* PtNiAl4 (space group I422), silver incorporated on the nickel sublattice (Ag_Ni), 25% Ag: MS2 density of states N(E) averaged over approximately EF ± 0.4 eV 0.409 states/eV per atom
* Be2Cd2HgTe5 (space group R3m): LDA a 4.283 Å, lattice constant c 53.50 Å, volumetric mass density 6.340 g/cm^3, mean nearest-neighbor separation 2.578 Å, minimum nearest-neighbour distance 2.386 Å
* Al2CS (space group R3m), (11-20) surface plane, 6.9 Å film: r2SCAN+D3(BJ) (remark: doubtful: it includes the strain energy of another functional's geometry) surface energy σ 1.46 J m⁻²
* orthorhombic ZnSiN2 (space group Pna21), Ge substituting for Si, 1 in 8: PBE computed largest gap near EF 3.049 eV, computed energy gap between occupied and unoccupied states 3.049 eV
* Cd2SeTe (space group P3m1): PBEsol (remark: doubtful: it includes the strain energy of another functional's geometry) E_form -0.44 eV/atom
* palladium diantimonide (space group Pa-3), (111) surface plane, 3.7 Å film: PBEsol computed energy gap 0.00 eV [experiment: bulk PdSb2 (Pa-3): band gap 0 eV (a metal, no gap)]
* K2HgO2 (space group I4/mmm): BLYP mean atomic volume 22.7 Å^3/atom [experiment: volume 21.47 Å³/atom (diffraction)]
* TiTaAl4 (space group Amm2), (010) surface plane, 7.8 Å film: PBEsol mean nearest-neighbor separation 2.735 Å, film thickness (nucleus to nucleus) 6.185 Å, minimum nearest-neighbour distance 2.675 Å
* Mo2SSe3 (space group P3m1), indium incorporated on the molybdenum sublattice (In_Mo) (next to 6 Se), under -0.75% of biaxial strain in the (0001) plane, 12.5% In: HSE06 M_tot per cell 0.996 Bohr magnetons, maximum site-projected spin moment 0.119 Bohr magnetons
* germanium monosulfide, antimony incorporated on the sulfur sublattice (Sb_S) in a sheet, 25% Sb: LDA work function 4.57 eV
* CaFCl (space group Pmmn), selenium incorporated on the chlorine sublattice (Se_Cl), under +1.2% of biaxial strain in the (100) plane, 12.5% Se: PBEsol M_tot per cell 1 Bohr magnetons, maximum site-projected spin moment 0.344 Bohr magnetons
* GaAlB4N6 (space group P3m1): PBE a 2.769 Å, lattice constant c 13.82 Å
* TiCrSi2 (space group Imm2): MACE-MPA-0 (machine-learned potential) lowest zone-center optical phonon frequency (negative if imaginary) -47.96 cm⁻¹
* NaLiFe2As2 (space group P4mm): PBEsol density of states N(E) averaged over approximately EF ± 0.4 eV 0.618 states/eV per atom
* Zr2N (space group P42/mnm), (001) surface plane, 6.5 Å film: PBE (remark: doubtful: it includes the strain energy of another functional's geometry) surface energy σ 2.17 J m⁻²
* Si6GeC3Sn2 (space group P1): PBEsol E_form 0.37 eV/atom
* L12 Fe3Pt (space group Pm-3m), (111) surface, 6.5 Å film: PBE net magnetization 2.27 Bohr magnetons per atom
* Ga2SSe, two-dimensional structure: PET-OMAD-S (machine-learned potential) average in-plane Young's modulus of the sheet 70.70 N/m
* Ca6SiCO2 (space group Fm-3m): MACE-MPA-0 (machine-learned potential) mean atomic volume 20.5 Å^3/atom
* MgO (space group Fm-3m), (001) surface, 12.8 Å film: PBE conduction band minimum below the vacuum level 1.65 eV [experiment: MgO (Fm-3m): electron affinity 0.85 eV]
* Sc2SiGeO7 (space group Cm): rigid-ion Morse (force field) polycrystalline transverse sound velocity 4.323 km/s, Debye temperature derived from elastic moduli 626.5 K
* TaMoTe4 (space group P-6m2), neutral tellurium antisite on the molybdenum site (Te_Mo), 24-atom cell: rev-vdW-DF2 average outward relaxation of the first-neighbor shell around the defect 0.219 Å, greatest distance moved by any host atom 0.219 Å
* TaNbN2 (space group Pc): PET-OMAD-S (machine-learned potential) E_form -1.30 eV/atom
* Al2SeS (space group R3m): LDA computed direct band gap 2.192 eV